We ran PBEsol on MgGeN2 (P3m1) (+2% biaxial strain in the (0001) plane) (remark: without LO-TO splitting) and found that its highest Γ-point phonon frequency is 795 1/cm.
We ran PBEsol on In₂AlSb₃ (I-4m2, tetragonal) (+0.5% biaxial strain in the (001) plane) (remark: without LO-TO splitting) and found that its highest Γ-point phonon frequency is 302 1/cm.
When trigonal Te (P3121) (-2.25% uniaxial strain along [11-20], other dimensions held) is calculated with PBEsol (remark: without LO-TO splitting), the highest Γ-point phonon frequency is 127 1/cm. When unstrained Te (hexagonal (trigonal) tellurium, P3121) is measured, the highest zone-centre phonon is 141.1 cm⁻¹ (Raman).
We ran MACE-MPA-0+D3(BJ) (machine-learned potential) on Lu2GaScO6 (P-6m2) (remark: without LO-TO splitting) and found that its highest Γ-point phonon frequency is 669 1/cm.
When Ru₅Ir (R32, rhombohedral) is calculated with PBEsol (remark: without LO-TO splitting), the highest Γ-point phonon frequency is 264 1/cm.
When ZrGeO4 (Cmmm) is calculated with rigid-ion Morse (force field) (remark: without LO-TO splitting), the highest Γ-point phonon frequency is 956 1/cm. Experiment gives ZrGeO4 (I41/a) a highest zone-centre phonon of 802 cm⁻¹ (powder, Raman spectroscopy).
When CdZn₂Te₃ (Cm, monoclinic) (Cm order with 44% unlike pairs) is calculated with Stillinger-Weber (force field) (remark: without LO-TO splitting), the highest Γ-point phonon frequency is 271 1/cm.
When In₂AlN₃ (Imm2, orthorhombic) (-3.6% uniaxial strain along [001]) is calculated with SevenNet-l3i5+D3(BJ) (machine-learned potential) (remark: without LO-TO splitting), the highest Γ-point phonon frequency is 682 1/cm.
When Pb₂SSe (P4/nmm, tetragonal) (+0.75% shear strain between [100] and [001]) is calculated with LDA (remark: without LO-TO splitting), the highest Γ-point phonon frequency is 184 1/cm.
When Cu2O (Pn-3m) (+3% uniaxial strain along [111], other dimensions held) is calculated with PBEsol (remark: without LO-TO splitting), the highest Γ-point phonon frequency is 632 1/cm. When unstrained Cu2O (cuprite, Pn-3m) is measured, the highest zone-centre phonon is 605 cm⁻¹ (single crystal, infrared reflectance with Kramers-Kronig transformation).
When Sc2GaAlO6 (R3) is calculated with PBE (remark: without LO-TO splitting), the highest Γ-point phonon frequency is 645 1/cm.
When rock-salt ZrC is calculated with PBEsol (remark: without LO-TO splitting), the highest Γ-point phonon frequency is 442 1/cm. In experiments on it, the zone-centre TO phonon is 13 THz (zone-centre optical mode, TO and LO not distinguished).
We ran PBE on a sheet of C (+1.2% biaxial strain in its plane) (remark: without LO-TO splitting) and found that its highest Γ-point phonon frequency is 1494 1/cm.
When K4PtPdF12 (R-3m) is calculated with PET-MAD-S 1.6 (machine-learned potential) (remark: without LO-TO splitting), the highest Γ-point phonon frequency is 630 1/cm.
We ran PBE+D3(BJ) on BiVC2 (P63mc) (remark: without LO-TO splitting) and found that its highest Γ-point phonon frequency is 725 1/cm.
We ran PBE on ZnSnO3 (R3c) (+3% biaxial strain in the (0001) plane, other dimensions held) (remark: without LO-TO splitting) and found that its highest Γ-point phonon frequency is 580 1/cm.
We ran PBE on a sheet of PtS2 (+1.2% biaxial strain in its plane) (remark: without LO-TO splitting) and found that its highest Γ-point phonon frequency is 319 1/cm.
When In₂GaPAs₂ (Imm2, orthorhombic) (+1.5% biaxial strain in the (100) plane) is calculated with MACE-MPA-0 (machine-learned potential) (remark: without LO-TO splitting), the highest Γ-point phonon frequency is 301 1/cm.
When AlB2-type ScB₂ (P6/mmm, hexagonal) (-1.5% uniaxial strain along [1-100], other dimensions held) is calculated with PBE (remark: without LO-TO splitting), the highest Γ-point phonon frequency is 818 1/cm.
We ran rigid-ion Morse (force field) on TiSiO₄ (Cmmm, orthorhombic) (-1.6% biaxial strain in the (010) plane) (remark: without LO-TO splitting) and found that its highest Γ-point phonon frequency is 983 1/cm.
When a sheet of In₃GaSe₃S (-1.5% biaxial strain in its plane) is calculated with PBEsol (remark: without LO-TO splitting), the highest Γ-point phonon frequency is 306 1/cm.
We ran PBEsol on LiCd₂ (P6/mmm, hexagonal) (remark: without LO-TO splitting) and found that its highest Γ-point phonon frequency is 215 1/cm.
When Zn4SnSiO8 (I-4) is calculated with MACE-MPA-0 (machine-learned potential) (remark: without LO-TO splitting), the highest Γ-point phonon frequency is 809 1/cm.
We ran SevenNet-l3i5 (machine-learned potential) on VCo₃Si₄ (R3, rhombohedral) (remark: without LO-TO splitting) and found that its highest Γ-point phonon frequency is 424 1/cm.
When Mg₂TiHfO₆ (R3, rhombohedral) is calculated with PBEsol (remark: without LO-TO splitting), the highest Γ-point phonon frequency is 685 1/cm.
We ran PET-OMat-S (machine-learned potential) on a sheet of TaSe₂ (-1% biaxial strain in its plane) (remark: without LO-TO splitting) and found that its highest Γ-point phonon frequency is 255 1/cm.
When In₅AlN₆ (Pmm2, orthorhombic) is calculated with PBE (remark: without LO-TO splitting), the highest Γ-point phonon frequency is 640 1/cm.
When Mg₃CdZn₂Te₆ (P3m1, trigonal) is calculated with PBE (remark: without LO-TO splitting), the highest Γ-point phonon frequency is 274 1/cm.
When wurtzite ZnS (P63mc) is calculated with r²SCAN (remark: doubtful; without LO-TO splitting), the highest Γ-point phonon frequency is 340 1/cm. When ZnS (F-43m) is measured, the highest zone-centre phonon is 277 cm⁻¹ (Raman scattering at room temperature).
We ran RPBE on a sheet of CoCl2 (remark: without LO-TO splitting) and found that its highest Γ-point phonon frequency is 235 1/cm.
When CaSrSn2O6 (P4/mmm) is calculated with PBEsol (remark: without LO-TO splitting), the highest Γ-point phonon frequency is 810 1/cm.
When PbAgOF (P4/nmm) is calculated with SevenNet-l3i5 (machine-learned potential) (remark: without LO-TO splitting), the highest Γ-point phonon frequency is 306 1/cm.